ZrO2 (zirconia) in #137, (100) face, slab thickness = 5.4 Å
functional: r²SCAN
remark: doubtful: it includes the strain energy of another functional's geometry
surface energy σ: 1.88 J m⁻²
experiment: ZrO2 (tetragonal, P42/nmc): mean surface energy = 0.9 J/m² (powder, nanostructure, surface enthalpy, nanocrystalline, area from XRD crystallite size, oxide melt solution calorimetry)

InAlN2 in #156
functional: PBE
directionally averaged hole effective mass (harmonic mean): 0.386 m0

RbKPtCl6 in #216
functional: PBE
remark: doubtful: it includes the strain energy of another functional's geometry
E_form: -1.27 eV/atom

Ge2SiN4 in #11, V_N (q = 0) defect (site 3 of 4), vs. pure elements, 28 atoms/cell
functional: SevenNet-0 (machine-learned potential)
defect formation energy: 2.05 eV

GaTe (gallium telluride), sheet
functional: HSE06
computed largest energy gap near the Fermi level: 2.329 eV
computed E_LUMO − E_HOMO: 2.329 eV

InGaS2 in #160
functional: r2SCAN+D3(BJ)
directionally averaged hole effective mass (harmonic mean): 0.403 m0

CuSnO2 in #99, sheet, N = 3 layers
functional: PBE+D3(BJ)
remark: doubtful
energy of cleavage: 0.44 J m⁻²

Zn2InGaAl2O8 in #12
functional: LDA
computed E_g: 2.56 eV

Pt3ZnO6 in #65
functional: PBEsol
remark: doubtful: it includes the strain energy of another functional's geometry
E_form: -0.80 eV/atom

YAlN2 (11-20) in #166, slab thickness = 9.6 Å
functional: PBEsol
average nearest-neighbor distance: 1.998 Å
slab thickness between the outermost nuclei: 8.715 Å
minimum atomic pair distance r_min: 1.892 Å

Au3Ag3In2 in #3, V_In (q = 0) defect, 32-site supercell
functional: r²SCAN
remark: doubtful
electronic density of states near the Fermi level (within about 0.4 eV): 0.262 states/eV per atom

Ir2ZnSi2 in P-3m1, (0001) surface, 5.5 Å film
functional: PBE
electronic density of states near the Fermi level (within about 0.2 eV): 0.298 states/eV per atom

Sr6N2BiSb in #225
functional: PBE+D3(BJ)
remark: doubtful: it includes the strain energy of another functional's geometry
E_form: -0.97 eV/atom

Al2TaNbO8 in #8
functional: SevenNet-l3i5 (machine-learned potential)
remark: doubtful: the cell and its end members may not have kept one structure
E_mix (ref. AlTaO4 and AlNbO4, both Cmc21): 1.341 meV per atom

Te2GeO6 in P21/c, (010) surface, 10.3 Å film
functional: HSE06@PBE
VBM depth below vacuum: 7.87 eV

ScAlN2 in P4/mmm
functional: PET-OMat-S (machine-learned potential)
highest Γ-point phonon frequency of the simulation cell: 629.1 cm^-1
E_mix (ref. ScN and AlN, both Fm-3m): 188.7 meV per atom

BiSc3Se2Te3S, sheet
functional: LDA
remark: doubtful
VBM depth below vacuum: 6.07 eV

AlB2-type CrB2 in P6/mmm
functional: MACE-MPA-0 (machine-learned potential)
volume: 7.5 Å³/atom
experiment: volume = 7.82 Å³/atom (diffraction)

rutile VO2 in P42/mnm, (001) surface, 7.1 Å film
functional: PBE
electron work function: 4.83 eV
experiment: VO2 (P21/c): work function = 4.81 eV

In3GaSe4, sheet
functional: LDA
remark: doubtful
E_vac − E_CBM: 4.65 eV

TiGeO4 in #113, V_Ge (q = 0) defect, 24-site supercell
functional: r²SCAN
total spin magnetic moment of the cell: 4 Bohr magnetons
max. atomic spin moment m_s: 0.850 Bohr magnetons

BN (boron nitride) in #187, C_N defect (site 1 of 2), 4.17% C doping
functional: LDA
total spin magnetic moment of the cell: 1 Bohr magnetons
max. atomic spin moment m_s: 0.554 Bohr magnetons

RbSbF6 (rubidium hexafluoroantimonate) in #148, (11-20) face, slab thickness = 3.9 Å
functional: r²SCAN
surface energy σ: 0.13 J m⁻²

Sc2Ti2O7 in #12
functional: LDA
highest Γ-point phonon frequency of the simulation cell: 892.9 cm^-1